Simulation summary

r²SCAN+rVV10 gives AgGaTe2 (P-4m2) a bulk modulus of 49 GPa. Measurements on AgGaTe2 (chalcopyrite, I-42d) find a bulk modulus of 35.7 GPa. r2SCAN meta-GGA gives Sc3Ru2GaGe2 (Cmcm) a bulk modulus of 117 GPa. r²SCAN+rVV10 predicts that MgZn3TeS3 (Pmn21) has a bulk modulus of 66 GPa. r2SCAN meta-GGA predicts that ZnBeAlPN4 (Pna21) has a bulk modulus of 213 GPa. r²SCAN+rVV10 predicts that SiC (R3m) has a bulk modulus of 230 GPa. Experiment gives SiC (cubic, F-43m) a bulk modulus of 225 GPa. r²SCAN+rVV10 predicts that LiGeO2F (Pnma) has a bulk modulus of 154 GPa. r²SCAN+rVV10 gives wurtzite MgSe (P63mc) a bulk modulus of 51 GPa. Experimentally, MgSe (Fm-3m) has a bulk modulus of 62.8 GPa (powder, energy-dispersive X-ray diffraction under pressure). r2SCAN meta-GGA gives TbCrSi (P-62m) a bulk modulus of 89 GPa.